{"compound": "MoSeTe", "space_group": "P63mc", "system": "sheet, 2 layers", "method": "HSEsol", "remark": "doubtful", "VBM depth below vacuum [eV]": 5.9}
{"compound": "cubic BAs", "space_group": "F-43m", "system": "(110) surface, 20.4 Å film", "method": "PBE", "VBM depth below vacuum [eV]": 5.1}
{"compound": "HfSiO4", "space_group": "I41/amd", "system": "(110) surface, 11.6 Å film", "method": "r²SCAN+D3(BJ)-ATM", "VBM depth below vacuum [eV]": 8.2}
{"compound": "Sb₂S₂BrI", "system": "point defect Se_{I} in a sheet, 16.7% Se", "method": "PBE", "remark": "doubtful", "VBM depth below vacuum [eV]": 5.4}
{"compound": "LiBiCl₄", "space_group": "C2/m, #12", "system": "two-dimensional crystal, 3 layers", "method": "PBE+D3(BJ)", "VBM depth below vacuum [eV]": 7.4}
{"compound": "GeTe", "system": "two-dimensional crystal", "method": "r2SCAN", "VBM depth below vacuum [eV]": 4.0}
{"compound": "CuPt-type In₀.₅Al₀.₅P", "system": "(112̄0) face, 6.0 Å film", "method": "PBE+D3(BJ)", "VBM depth below vacuum [eV]": 5.3}
{"compound": "hexagonal InGaO₃", "system": "(101̄0) face, 5.7 Å film", "method": "LDA", "VBM depth below vacuum [eV]": 6.6}
{"compound": "ordered In₀.₅Ga₀.₅Sb", "space_group": "P3m1, #156", "system": "(112̄0) face, 6.8 Å film", "method": "PBE", "VBM depth below vacuum [eV]": 4.9}
{"compound": "GaBSb₂", "space_group": "R3m, #160", "system": "(112̄0) face, 8.1 Å film", "method": "PBE", "VBM depth below vacuum [eV]": 4.6}
{"compound": "GaAlSbAs", "space_group": "R3m", "system": "(11-20) surface, 6.3 Å film", "method": "r2SCAN", "VBM depth below vacuum [eV]": 5.2}
{"compound": "rock-salt ScN", "space_group": "Fm3̄m, #225", "system": "(001) face, 15.8 Å film", "method": "r2SCAN", "VBM depth below vacuum [eV]": 3.7}
{"compound": "ScInGa₂O₆", "space_group": "P3̄m1, #164", "system": "(101̄0) face, 5.7 Å film", "method": "PBE", "VBM depth below vacuum [eV]": 6.7}
{"compound": "6H-ZnS", "system": "(101̄0) face, 4.3 Å film", "expt.": "ZnS (phase not stated): ionisation energy = 7.5 eV", "method": "HSE06@PBE", "VBM depth below vacuum [eV]": 5.6}
{"compound": "C", "system": "point defect Li_{C} in a sheet, 3.12% Li", "method": "r²SCAN+rVV10", "remark": "doubtful", "VBM depth below vacuum [eV]": 3.5}
{"compound": "Cd₂ZnS₂Se", "space_group": "Imm2, #44", "system": "(010) face, 4.1 Å film", "method": "HSE06@PBE", "VBM depth below vacuum [eV]": 6.2}
{"compound": "CdCl₂", "system": "point defect S_{Cl} in a sheet, 1 in 24", "method": "LDA", "VBM depth below vacuum [eV]": 7.5}
{"compound": "Al₂In₂BP₅", "space_group": "Cm, #8", "system": "(010) face, 7.7 Å film", "method": "HSE06@PBE", "VBM depth below vacuum [eV]": 5.9}
{"compound": "zinc-blende AlAs", "space_group": "F4̄3m, #216", "system": "(110) face, 8.1 Å film", "expt.": "AlAs (F-43m): ionisation energy = 6 eV", "method": "LDA", "VBM depth below vacuum [eV]": 5.6}
{"compound": "3R-MoS₂", "system": "two-dimensional crystal, 1 layer", "expt.": "MoS2 (2H monolayer, P63/mmc): ionisation energy = 6.02 eV (monolayer, UPS)", "method": "LDA", "VBM depth below vacuum [eV]": 6.2}
{"compound": "diamond-cubic Ge", "space_group": "Fd-3m", "system": "(001) surface, 8.6 Å film, hydrogen-capped", "method": "HSE06", "VBM depth below vacuum [eV]": 5.2}
{"compound": "CaTa₂O₆", "space_group": "P4₂/mnm, #136", "system": "(100) face, 9.8 Å film", "method": "PBE", "VBM depth below vacuum [eV]": 7.5}
{"compound": "demicheleite-(I) (BiSI)", "space_group": "Pnma", "system": "(010) surface, 4.2 Å film", "expt.": "BiSI (Pnma): ionisation energy = 6.1 eV (approximate; BiOI contamination observed on sample surface)", "method": "r2SCAN", "VBM depth below vacuum [eV]": 6.7}
{"compound": "SnO2", "system": "(001) film, about 8 Å thick, with Se for the outermost O", "method": "HSE06+D3(BJ)", "VBM depth below vacuum [eV]": 6.5}
{"compound": "LaSi₂TaO₈", "space_group": "I4̄m2, #119", "system": "(100) face, 10.3 Å film", "method": "HSE06@PBE", "VBM depth below vacuum [eV]": 8.2}
{"compound": "MgCdSSe", "space_group": "P3m1, #156", "system": "(112̄0) face, 8.3 Å film", "method": "PBEsol", "VBM depth below vacuum [eV]": 6.3}
{"compound": "Au₂S₃", "space_group": "Fdd2, #43", "system": "(010) face, 7.1 Å film", "method": "PBEsol", "VBM depth below vacuum [eV]": 5.3}
{"compound": "YSc₂AlN₄", "space_group": "Cm, #8", "system": "(010) face, 7.9 Å film", "method": "HSE06", "VBM depth below vacuum [eV]": 3.8}
{"compound": "wurtzite CdTe", "space_group": "P63mc", "system": "(11-20) surface, 7.0 Å film", "expt.": "CdTe (F-43m): ionisation energy = 5.72 eV", "method": "PBE+D3(BJ)", "VBM depth below vacuum [eV]": 5.5}
{"compound": "wurtzite InP", "space_group": "P6₃mc, #186", "system": "(101̄0) face, 10.9 Å film", "expt.": "InP (phase not stated): ionisation energy = 5.69 eV (photothreshold)", "method": "LDA", "VBM depth below vacuum [eV]": 5.2}
{"compound": "Cd2Zn3S3Te2", "space_group": "R3m", "system": "(11-20) surface, 4.1 Å film", "method": "PBE+D3", "VBM depth below vacuum [eV]": 5.8}
{"compound": "GaAl₂AsSb₂", "space_group": "P3m1, #156", "system": "(112̄0) face, 8.6 Å film", "method": "LAK", "VBM depth below vacuum [eV]": 5.1}